DFT results

Compound & Space group & Case & observed & Method & Remark & Result \\
\hline
HfZr2N3 & #187 & W substitutional on Hf (W(Hf)), 16.7% W-doped & - & GGA-PBEsol & - & density of states within about 0.4 eV of the Fermi level 0.276 states/eV per atom \\
Ni2Ge & #62 & (010) face, film thickness 3.8 Å & - & GGA-PBEsol & - & work function 4.8 eV \\
LaLuO3 & #11 & - & LaLuO3 (perovskite, Pnma): optical gap 5.6 eV & PBE+D4 & - & calculated band gap 3.9 eV \\
tr6-CaSi2 & - & (11-20) face, film thickness 5.8 Å & - & GGA-PBE & - & work function 3.6 eV \\
Si3C & #160 & Al substitutional on Si (Al(Si)) (next to 3 C), substitution level 1/21 & - & GGA-PBEsol & - & density of states within about 0.4 eV of the Fermi level 0.217 states/eV per atom \\
orthorhombic PdS2 & - & (010) face, film thickness 11.2 Å & - & GGA-PBE & doubtful & work function 4.7 eV \\
Hg3Li & #194 & - & - & PBE+D4 & - & density of states within about 0.4 eV of the Fermi level 0.277 states/eV per atom \\
CoCuSn2 & P-3m1 & (11-20) surface, 8.0 Å film & - & GGA-PBEsol & - & density of states within about 0.2 eV of the Fermi level 0.780 states/eV per atom \\
CsO3Cl & #31 & - & CsO3Cl (R3m): formation enthalpy -411.7 kJ/mol, or -0.8534 eV/atom (298.15 K, National Bureau of Standards evaluation of thermochemical measurements) & MACE-MPA-0 (machine-learned potential) & doubtful: it relaxed to a cell whose proportions differ from the given one's by over 8% & formation energy -0.9 eV/atom \\
AuCu3-type ScIn3 & - & (111) face, film thickness 5.1 Å & - & WC & doubtful: it includes the strain energy of another functional's geometry & surface energy 0.9 J/m2 \\
InAlPSb & #160 & Se substitutional on P (Se(P)), substitution level 1/7 & - & SevenNet-l3i5 (machine-learned potential) & - & substitution energy -0.2 eV \\
Mn3Co3S2O4 & C2/m & - & - & GGA-PBEsol & doubtful: the cell and its end members may not have kept one structure & energy of mixing from MnCoS2 and MnCoO2 in the P-3m1 structure 43.62 meV/atom \\
B33 ZrNi & Cmcm & - & volume 16.65 Å³/atom (diffraction) & GGA-PBEsol & - & volume 16 Å³/atom \\
B3 ZnO & - & - & ZnO (P63mc): volume 11.90 Å³/atom (293 K, diffraction) & r²SCAN & - & volume 12 Å³/atom \\
MoAs2 & #12 & (100) face, film thickness 15.8 Å & - & r²SCAN & - & work function 4.6 eV \\
SiO2 & C2 & N substituting for O (site 3 of 8), 6.25% N & - & GGA-PBE & - & lattice constant a 7.708 Å; lattice constant b 12.09 Å; lattice constant c 4.965 Å; mean distance from the doped site to its 2 nearest neighbours 1.702 Å; change in volume per atom 0.694 % \\
WZ InP & - & (10-10) face, film thickness 3.6 Å & InP (F-43m): electron affinity 4.4 eV (approximate value) & RPBE+D3 & - & electron affinity 3.2 eV \\
Ge2N2O & Cmc21 & (110) surface, 4.9 Å film & - & r²SCAN & - & electron affinity 4.5 eV \\
Ni3Ga & - & thin (111)-oriented layer, with a thickness of about 8 Å & - & GGA-PBEsol & doubtful & net magnetic moment 0.2 μB/atom \\
Y2PtPdBi2 & R3m & (11-20) surface, 4.7 Å film & - & PET-MAD-S 1.6 (machine-learned potential) & - & surface energy 1.1 J/m2 \\
MgCd5SSe2Te3 & #8 & - & - & GGA-PBE & - & formation energy -0.6 eV/atom \\
W3Ge2Si4 & #12 & - & - & GGA-PBE & - & lattice constant a 8.635 Å; lattice constant b 3.266 Å; lattice constant c 9.827 Å \\
Zr2WTiSe8 & C2/m & - & - & rev-vdW-DF2 & - & formation energy -1.0 eV/atom \\
Sb4S3Te3 & Cm & sheet, 2 layers & - & PBE+D3 & doubtful & ionization energy 5.8 eV \\